Simulation summary

GaAlAsSb (P3m1), (11-20) surface, 4.2 Å film by DFT (PBE) (remark: doubtful: it includes the strain energy of another functional's geometry) => γ_surf 0.4 J/m2
PbTiBr6 (R3), sheet, 1 layer by DFT-LDA => CBM depth below vacuum 5.3 eV
wurtzite AlN(112̄0) surface (P6₃mc, No. 186), 4.7 Å thick film by HSE06@PBE => calculated lowest direct band-gap energy E_dir 3.234 eV [measured: bulk AlN (wurtzite, P63mc): band gap 6.0 eV (300 K)]
La₂NiSi₃ (P6̄m2, No. 187) by DFT-LDA => calculated band-gap energy 0.0 eV
Cu₂NNi₂ (P4/mmm, No. 123) by r2SCAN meta-GGA => largest on-site spin moment 0.525 μB
CoAgSb2 (P-3m1), (10-10) surface, 10.4 Å film by DFT-LDA => γ_surf 0.9 J/m2
Al₆NiRu (P6̄m2, No. 187) by DFT (PBE) => near-Fermi-level density of states (DOS, window half-width ≈ 0.2 eV) 0.344 states/eV per atom
ordered Ba₀.₇₅Sr₀.₂₅ (Fm3̄m, No. 225) by r2SCAN meta-GGA => K0 9 GPa
AgAlSb₂Te₅ (P3m1, No. 156), Sn substitutional on Al, site fraction 1/4 by SevenNet-l3i5 (machine-learned potential) (remark: doubtful: it includes the strain energy of another functional's geometry) => substitutional energy 0.2 eV
Bi4PO4Cl (C2/m) by WC => electron effective mass m* 0.18 m0
fcc Au by PET-OMAD-S (machine-learned potential) => volume 17 Å³ per atom [measured: volume 16.96 Å³/atom (diffraction)]
AgTeTl(010) surface (Pnma, No. 62), 9.9 Å thick film by HSE06@PBE => E_vac − E_VBM 5.2 eV